La-Ni-Ga compound LaNi₂Ga (P6₃/mmc); r2SCAN meta-GGA; average volume per atom: 18.2 Å3/atom
Ti-Mo-Nb-Ru compound Ti₂MoNbRu₄ (P4/mmm); r2SCAN+D3(BJ); average volume per atom: 14.7 Å3/atom
scandium nickel gallium germanide (Sc₃NiGa₃Ge₂) (P-62m); DFT-LDA; average volume per atom: 15.9 Å3/atom
Lu2PdAg (P4/mmm); DFT (PBEsol); average volume per atom: 20.5 Å3/atom
InAl₃N₃As (R3m); SCAN+rVV10; average volume per atom: 14.2 Å3/atom
Ti-Ru compound Ti₅Ru (P4/mmm); DFT (PBEsol); average volume per atom: 15.8 Å3/atom
V-Co compound VCo₃ (Pm-3m); HSE06 hybrid DFT; average volume per atom: 10.3 Å3/atom; vs experimental value: VCo3 (P6/mmm): volume 11.21 Å³/atom (diffraction)
SrTe (P63/mmc), -1.2% uniaxial strain along [11-20]; DFT (PBEsol); average volume per atom: 36.4 Å3/atom
Gd-Pd-In compound GdPd₂In (Fm-3m), +2% biaxial strain in the (001) plane; BEEF-vdW; average volume per atom: 20.9 Å3/atom; vs experimental value: unstrained GdPd2In (Fm-3m): volume 19.27 Å³/atom (diffraction)
GeSi6C (P3m1), +0.5% biaxial strain in the (0001) plane; PET-MAD-S 1.6 (machine-learned potential); average volume per atom: 18.1 Å3/atom
Ga (Cmcm); r2SCAN meta-GGA; average volume per atom: 18.2 Å3/atom; vs experimental value: volume 18.68 Å³/atom (257 K, diffraction)
vanadium germanide (VGe) (P2₁3); r2SCAN meta-GGA; average volume per atom: 14.2 Å3/atom